β-cristobalite SiO2 (space group No. 122)
functional: r2SCAN
remark: without LO-TO splitting
highest optical phonon frequency at Γ: 1155 cm-1
expt.: SiO2 (rutile (stishovite), P42/mnm): highest zone-centre phonon 967 cm⁻¹ (Raman scattering)

Ca2RuC6 (space group R-3m)
functional: HSE06
remark: without LO-TO splitting
highest optical phonon frequency at Γ: 1943 cm-1

K2AgAuS2 (space group No. 12)
functional: r2SCANh
remark: without LO-TO splitting
highest optical phonon frequency at Γ: 354 cm-1

HfZr7O16 (space group I-4m2)
functional: r2SCAN
remark: without LO-TO splitting
highest optical phonon frequency at Γ: 717 cm-1

Gd5Sc3O12 (space group P1)
functional: r2SCAN
remark: without LO-TO splitting
highest optical phonon frequency at Γ: 631 cm-1

Ge2Si (space group No. 96)
functional: r2SCANh
remark: without LO-TO splitting
highest optical phonon frequency at Γ: 413 cm-1

La6Y5ScO18 (space group No. 14)
functional: r2SCAN
remark: without LO-TO splitting
highest optical phonon frequency at Γ: 620 cm-1

rhombohedral BiFeO3 (space group R3c)
functional: PBEsol+U
remark: without LO-TO splitting
highest optical phonon frequency at Γ: 620 cm-1
expt.: highest zone-centre phonon 525 cm⁻¹ (rhombohedral R3c, bulk sample, E mode, Raman spectroscopy)

cubic perovskite SrHfO3
functional: r2SCANh
remark: without LO-TO splitting
highest optical phonon frequency at Γ: 596 cm-1

Zr3TiNb4O12N4 (space group No. 1)
functional: HSE06
remark: without LO-TO splitting
highest optical phonon frequency at Γ: 828 cm-1

SrLaZrTaO4N2 (space group No. 7)
functional: HSE06
remark: without LO-TO splitting
highest optical phonon frequency at Γ: 953 cm-1

GeWO4 (space group No. 113)
functional: r2SCANh
remark: without LO-TO splitting
highest optical phonon frequency at Γ: 992 cm-1

CaB2O4 (space group No. 60)
functional: HSE06
remark: without LO-TO splitting
highest optical phonon frequency at Γ: 1623 cm-1

Ba2HgF6 (space group No. 164)
functional: r2SCAN0
remark: without LO-TO splitting
highest optical phonon frequency at Γ: 449 cm-1

WMoS8 (space group No. 1)
functional: r2SCAN+rVV10
remark: without LO-TO splitting
highest optical phonon frequency at Γ: 478 cm-1

Li4O(O2) (space group No. 187)
functional: r2SCAN
remark: without LO-TO splitting
highest optical phonon frequency at Γ: 757 cm-1

LaAgO2 (space group R-3m)
functional: r2SCANh
remark: without LO-TO splitting
highest optical phonon frequency at Γ: 580 cm-1

Li2Ti3Pd2AuIn3 (space group No. 156)
functional: HSEsol
remark: without LO-TO splitting
highest optical phonon frequency at Γ: 410 cm-1

NaBaMgGaS4 (space group No. 82)
functional: r2SCAN
remark: without LO-TO splitting
highest optical phonon frequency at Γ: 365 cm-1

KNa2PO4 (space group Pmn21)
functional: r2SCAN
remark: without LO-TO splitting
highest optical phonon frequency at Γ: 1054 cm-1

TiTa2O7 (space group C2/m)
functional: r2SCAN+U
remark: without LO-TO splitting
highest optical phonon frequency at Γ: 1053 cm-1
expt.: highest zone-centre phonon 1019 cm⁻¹ (monoclinic 3x3 shear ReO3 structure, powder, 300 K, Raman scattering)

CaCoTi2O6 (space group No. 146)
functional: r2SCAN+U
remark: without LO-TO splitting
highest optical phonon frequency at Γ: 727 cm-1

Mg2Hf3O8 (space group No. 212)
functional: r2SCAN0
remark: without LO-TO splitting
highest optical phonon frequency at Γ: 729 cm-1

Li2LaAlSe4 (space group No. 121)
functional: r2SCAN
remark: without LO-TO splitting
highest optical phonon frequency at Γ: 366 cm-1